Simulation summary

1. 2H-SnS2 (P-3m1), sheet, 2 layers: DFT (LDA) CBM depth below vacuum 5.44 eV [measured: SnS2 (P-3m1): electron affinity = 4.2 eV]
2. SnGe5Si2 (P3m1): optB86b-vdW density of states within about 0.4 eV of the Fermi energy 0.093 states/eV per atom
3. ilmenite cobalt titanium trioxide (0001) surface, 14.0 Å film: DFT-r2SCAN E_vac − E_VBM 4.52 eV
4. orthorhombic PtPdSTe (Pmm2): DFT-PBE (remark: doubtful: it includes the strain energy of another functional's geometry) ΔH_f -0.26 eV/atom
5. monoclinic Sn₃Si₄Ge₇ (Cm), point defect As_Ge (site 5 of 7), 14.3% As: DFT-PBEsol (remark: doubtful: the k-mesh, or the interpolation on it, may be too coarse) lattice parameter along the a axis 17.51 Å, cell length b 4.191 Å, cell length c 9.958 Å, doped-site bond distance d_avg, averaged over the 4 nearest neighbours 2.520 Å, change in average atomic volume 0.480 %
6. trigonal TiSSe (P3m1), atomically thin sheet, 3 layers: PBE+D3(BJ) density of states within about 0.2 eV of the Fermi energy 0.242 states/eV per atom
7. tetragonal Cu₂Ca₃O₄Cl₂ (I4/mmm), neutral point defect Fᵢ, 44-atom cell: r2SCAN+D4 density of states within about 0.4 eV of the Fermi energy 0.148 states/eV per atom
8. HfNb8N9 (I41md), far pair: SCAN (remark: doubtful: it includes the strain energy of another functional's geometry) pair association energy (negative favors association) 0.043 eV
9. cubic CrTi₃N₄ (Pm-3m): DFT-r2SCAN density of states within about 0.4 eV of the Fermi energy 0.387 states/eV per atom, spin polarization near the Fermi level -1.10 %, max. atomic spin moment m_s 2.655 Bohr magnetons
10. HfO2 (P42/nmc): DFT (LDA) computed minimum direct energy gap 4.510 eV [measured: HfO2 (monoclinic, P21/c): smallest direct gap = 5.61 eV (powder, 300 K, diffuse reflectance)]
11. β-PbO (Pbcm): HSE03 computed electronic band gap 2.75 eV [measured: band gap = 2.8 eV (massicot (β), approximate value)]
12. TiPdSi2 (Pmc21), (010) surface, 4.8 Å film: PET-OMAD-S (machine-learned potential) specific surface energy 1.46 J/m2